First-principles data

We ran HSE06 on Cd1 O3 Zn2 in P3m1 (biaxially strained by +2.25% in the (10-10) plane) and found that its calculated electronic band gap is 1.1 eV. When tetragonal perovskite barium titanium oxide (+2.4% [110] uniaxial strain) is calculated with TASK, the calculated minimum vertical band gap is 2.762 eV. As measured, unstrained BaTiO3 (tetragonal, P4mm) has a smallest direct gap of 3.13 eV (single crystal, 298 K, from k^2 extrapolation, optical absorption edge). We ran HSE06 on Ga2 Ni3 Sc1 in P6_3/mmc (-2% [0001] uniaxial strain) and found that its volume is 13 Å³/atom. We ran PET-OMat-S (machine-learned potential) on Al2 B5 Sb7 in I-4m2 and found that its incompressibility is 77 GPa. When Pt1 Ti3 in Cmcm is calculated with PBEsol, the incompressibility is 136 GPa. When Bi2 Mn6 Ni1 in P-62m (biaxially strained by -2% in the (10-10) plane) is calculated with HSE06, the calculated electronic band gap is 0.0 eV. We ran PBEsol on Ir6 Mn1 Ta1 in P4/mmm (↑↑ spin arrangement) and found that its volume is 14 Å³/atom. We ran HSE06+D3(BJ) on C12H4I4O2S4 in P-1 (at a pressure of 4.5 GPa) and found that its volume is 14 Å³/atom. Experimentally, C12H4I4O2S4 (P-1) at ambient pressure has a volume of 17.76 Å³/atom (300 K, diffraction).